Within rVV10, V_S (q = 0) in trigonal In₄Se₃S (P3̄m1) (48-atom supercell) is found to have a calculated largest eigenvalue gap in the neighborhood of the Fermi level of 0.253 eV and a calculated energy separation between the highest filled and lowest empty states of 0.253 eV.
orthorhombic Pb₅SSe₂Te₂ (Fmm2) was studied in HSE06, where its calculated largest eigenvalue gap in the neighborhood of the Fermi level equals 0.961 eV and its calculated energy separation between the highest filled and lowest empty states equals 0.961 eV.
A neutral I vacancy (5-fold site) in Li2MgI4 (Cmmm) (42-atom cell) was studied in HSE06, where its calculated largest eigenvalue gap in the neighborhood of the Fermi level equals 2.800 eV, its calculated energy separation between the highest filled and lowest empty states equals 1.223 eV, its total spin magnetic moment of the cell equals 1 Bohr magnetons and its maximum local spin moment equals 0.088 Bohr magnetons.
monoclinic InGa₇AsP₇ (Pm) (intermediate pair) was studied in GW (G0W0@r2SCAN), where its calculated largest eigenvalue gap in the neighborhood of the Fermi level equals 2.040 eV and its calculated energy separation between the highest filled and lowest empty states equals 2.040 eV.
Within vdW-DF-cx, V_Pb (q = 0) (site 4 of 4) in tetragonal Pb₄SnSeTe₄ (I4mm) (30-atom supercell) is found to have a calculated largest eigenvalue gap in the neighborhood of the Fermi level of 0.668 eV and a calculated energy separation between the highest filled and lowest empty states of 0.000 eV.
trigonal Mg₄Zn₄S₅Se₃ (P3m1) was studied in HSE06, where its calculated largest eigenvalue gap in the neighborhood of the Fermi level equals 2.817 eV and its calculated energy separation between the highest filled and lowest empty states equals 2.817 eV.
Within vdW-DF, trigonal NaIrS₂ (P3̄m1) is found to have a calculated largest eigenvalue gap in the neighborhood of the Fermi level of 1.203 eV and a calculated energy separation between the highest filled and lowest empty states of 1.203 eV.
Within B1WC, wolframite-type nickel(II) molybdate (remark: not the ground state) is found to have a calculated largest eigenvalue gap in the neighborhood of the Fermi level of 2.395 eV, a calculated energy separation between the highest filled and lowest empty states of 2.395 eV and a maximum local spin moment of 1.653 Bohr magnetons. When it is measured, the band gap is 1.7 eV (polycrystal, 295 K, optical reflectance edge). When NiMoO4 (C2/m) is measured, the ordered moment is 1.45 μB (for Ni, 1.5 K, neutron powder diffraction).
Sn_Ge in monoclinic Ba₂GeP₂ (P2₁/c) (1-in-8 replacement) was studied in GW (G0W0@r2SCAN), where its calculated largest eigenvalue gap in the neighborhood of the Fermi level equals 1.111 eV and its calculated energy separation between the highest filled and lowest empty states equals 1.111 eV.
Within HSE06+D3(BJ), Ti_Bi (5-fold site) in orthorhombic BiSbSe₃ (Pmn2₁) (1-in-8 replacement) is found to have a calculated largest eigenvalue gap in the neighborhood of the Fermi level of 1.119 eV and a calculated energy separation between the highest filled and lowest empty states of 0.000 eV.
tetragonal MgPb₂S₂Se (I4/mmm) was studied in HSE06, where its calculated largest eigenvalue gap in the neighborhood of the Fermi level equals 1.598 eV and its calculated energy separation between the highest filled and lowest empty states equals 1.598 eV.
Within rev-vdW-DF2, a neutral Al-on-Cu antisite in LiCuAl2Se4 (I-4) (64-atom cell) is found to have a calculated largest eigenvalue gap in the neighborhood of the Fermi level of 1.247 eV and a calculated energy separation between the highest filled and lowest empty states of 0.324 eV.
Bi_As (site 2 of 3) in rhombohedral InGa₆As₇ (R3) (1-in-14 replacement) was studied in r2SCAN, where its calculated largest eigenvalue gap in the neighborhood of the Fermi level equals 0.467 eV and its calculated energy separation between the highest filled and lowest empty states equals 0.467 eV.
Pᵢ (q = 0) in tetragonal Ba₄P₂S (I4₁/amd) (28-atom supercell) was studied in HSE06, where its calculated largest eigenvalue gap in the neighborhood of the Fermi level equals 1.019 eV and its calculated energy separation between the highest filled and lowest empty states equals 0.000 eV.
V_Sn (q = 0) in orthorhombic RaAg₂SnS₄ (I222) (32-atom supercell) was studied in PBEsol (remark: doubtful: the moment doesn't fit the electron count, so bands are partly filled on this k-mesh), where its calculated largest eigenvalue gap in the neighborhood of the Fermi level equals 0.411 eV and its calculated energy separation between the highest filled and lowest empty states equals 0.000 eV.
Te_P (site 4 of 4) in orthorhombic In₇AlP₈ (Fmm2) (Te doping level: 6.25%) was studied in PBEsol, where its calculated largest eigenvalue gap in the neighborhood of the Fermi level equals 0.724 eV and its calculated energy separation between the highest filled and lowest empty states equals 0.000 eV.